Computed values

Compound; Space group; System; Method; Remark; Result; measured
WMo; Cmmm; +1.5% strain along the [001] axis, no transverse cell relaxation; PBEsol; doubtful; energy relative to the unstrained structure 4.619 meV atom⁻¹; -
TiVO4; P21/c; -1% biaxial strain in the (001) plane; PBEsol; -; atomic volume 9.9 A^3/atom; -
HfTi5Si6; Pmmm; at 5 GPa; PBEsol; -; DOS within ~0.4 eV of E_F 0.557 states/eV per atom; -
Zr2SeTe3; Pm; -; LDA; -; DOS within ~0.4 eV of E_F 0.274 states/eV per atom; -
Sr3NbHf2O9; P4/mmm; at the lattice parameters of Sr3NbTi2O9; PBEsol; -; calculated band gap E_g 0.00 eV; -
YScGa2N4; Cm; -; PBE; doubtful; orientationally averaged effective hole mass (harmonic average) 0.598 m0; -
CdV2O6; C2/m; on the lattice of ZnV2O6; PBE; -; calculated minimum direct band gap 2.381 eV; -
Cd2Zn3S3Se2; R3m; -; PBEsol; -; electron band mass 0.11 m0; -
Bi3TeSe2; P-3m1; (0001) plane strained biaxially by +3%; PET-OMat-S+D3(BJ) (machine-learned potential); -; atomic volume 31.2 A^3/atom; -
GeSi2O6; C2; (001) plane strained biaxially by +2%; PBE+D3(BJ); -; electron band mass 0.66 m0; -
TaSi2; I4/mmm; -; LDA; -; atomic volume 14.2 A^3/atom; TaSi2 (P6422): volume 14.47 Å³/atom (diffraction)
CsKTeCl6; F-43m; +2% uniaxial strain along [110]; PBE; doubtful; "average distance from each atom to its closest neighbor 2.815 Å; average lateral strain -0.508 %"; -
Ta7NbC2N2; Pm; (010) plane strained biaxially by -1.2%; r2SCAN; -; "DOS within ~0.4 eV of E_F 0.357 states/eV per atom; energy relative to the unstrained structure 6.813 meV atom⁻¹; mean in-plane stress (negative in compression) -6.689 GPa"; -
Cd3MnTe4; Pmm2; (001) plane strained biaxially by +4.5%; PBEsol; -; atomic volume 33.5 A^3/atom; -
MgCd3S3Se; Pm; -; PBE; -; "theoretical density 4.243 g/cm^3; average distance from each atom to its closest neighbor 2.540 Å; cell length a 6.857 Å; length of lattice vector b 4.209 Å; c-axis length 7.277 Å; conventional unit-cell parameter β 90.00 °"; -
Co3PtSi4; R3; -; PBEsol; -; DOS within ~0.2 eV of E_F 0.438 states/eV per atom; -